Simulation summary

Q: What does r2SCAN give for NiAu2CuSn2 in Immm?
A: The volume is 17.6 Å³/atom.

Task: estimate the MACE-MPA-0 (machine-learned potential) result for Hf3Ni in P4/mmm.
Answer: volume 19.1 Å³/atom

Q: What does r2SCAN give for Cs2Te5 in C2/m?
A: The volume is 43.7 Å³/atom.

Q: What does r2SCAN+D3(BJ) give for tetragonal BiF4Fr2H2K in I4/mmm?
A: The volume is 22.1 Å³/atom.

Q: What does PET-OMat-S (machine-learned potential) give for cubic Au4In3Sn in Im-3m?
A: The volume is 21.9 Å³/atom.

Q: What does PBEsol give for tetragonal BeHg4S5 in I-4?
A: The volume is 22.5 Å³/atom.

Q: What does r2SCAN give for Pb4MgS5 in R-3m?
A: The volume is 24.8 Å³/atom.

Task: estimate the PBEsol result for monoclinic Ag3Se2Te4Tl3 in C2/m.
Answer: volume 25.6 Å³/atom

Experiment gives YSi2 (P6/mmm) a volume of 17.53 Å³/atom (diffraction).
Q: What does PET-OMat-S (machine-learned potential) give for ThSi2-type yttrium disilicide?
A: The volume is 19.3 Å³/atom.

Task: estimate the SOGGA11 result for CdHgS2 in Pmc21.
Answer: volume 28.4 Å³/atom

Task: estimate the PET-OMat-S (machine-learned potential) result for orthorhombic Ag2Co3PtSc2 in Fmmm.
Answer: volume 15.2 Å³/atom

Q: What does PBEsol give for tetragonal Ag2AlInZn2Zr2 in P-4m2?
A: The volume is 17.6 Å³/atom.

Task: estimate the AM05 result for orthorhombic C2GeSi5 in Pmm2 (+1.2% uniaxial strain parallel to [100]).
Answer: volume 14.8 Å³/atom

Q: What does EAM (force field) give for Zr2PdAl3 in R-3m (-1.5% uniaxial strain along [1-100]) (remark: doubtful: it relaxed to a cell whose proportions differ from the given one's by over 8%)?
A: The volume is 18.3 Å³/atom.

Q: What does r2SCAN+D3(BJ) give for InSiTe2S in C2 (at 1 GPa)?
A: The volume is 27.3 Å³/atom.

Experimentally, CdAl2S4 (I-4) has a volume of 22.82 Å³/atom (diffraction).
Q: What does HSE06+D3(BJ) give for rhombohedral CdAl2S4 (cadmium thioaluminate) in R-3m?
A: The volume is 20.6 Å³/atom.

Q: What does MS1 give for hexagonal AgCu3Ti2 in P-6m2?
A: The volume is 13.9 Å³/atom.

Task: estimate the r2SCAN+rVV10 result for monoclinic Cu2HgSSeSiTe2 in Cm.
Answer: volume 24.0 Å³/atom

Q: What does LDA give for VSiSb in P4/nmm?
A: The volume is 15.9 Å³/atom.

Q: What does LDA give for triclinic Ge2PbSi8Sn in P1 ((010) in-plane biaxial strain of +1.2%)?
A: The volume is 22.4 Å³/atom.

Task: estimate the OFR2 result for trigonal Cu2Mg2P4Sr3 in P-3m1.
Answer: volume 21.3 Å³/atom

Q: What does HSE06 give for tetragonal Li2MgSnTe4 in I-4 (at a pressure of 3 GPa)?
A: The volume is 29.8 Å³/atom.

Task: estimate the r2SCAN+SOC result for tetragonal MoSi2Ta5 in P-4m2.
Answer: volume 16.2 Å³/atom

Q: What does r2SCAN give for monoclinic BiHgI3Zn2 in Pm?
A: The volume is 39.8 Å³/atom.

Q: What does PET-OMAD-S (machine-learned potential) give for rhombohedral BeCuSb in R-3m?
A: The volume is 16.6 Å³/atom.

Q: What does PET-OMat-S (machine-learned potential) give for orthorhombic PdPt2Y in Cmmm?
A: The volume is 17.5 Å³/atom.

Task: estimate the rev-vdW-DF2 result for orthorhombic AsB3N2 in C222.
Answer: volume 8.3 Å³/atom

Task: estimate the LDA result for cubic CrTa3 in Pm-3n (remark: doubtful).
Answer: volume 16.0 Å³/atom

Experimentally, NO2 (Im-3) has a volume of 12.94 Å³/atom (100 K, diffraction).
Task: estimate the HSE06+D3 result for NO2 in Im-3 (remark: doubtful: two programs disagree under rVV10).
Answer: volume 13.4 Å³/atom

Q: What does PET-MAD-S 1.6 (machine-learned potential) give for monoclinic GaGe in Cm?
A: The volume is 20.9 Å³/atom.

Task: estimate the optB86b-vdW result for Fr2PdH6 in Fm-3m (at 1 GPa).
Answer: volume 19.2 Å³/atom

Q: What does PBEsol give for Ca2Pd3Ge in R-3m?
A: The volume is 18.2 Å³/atom.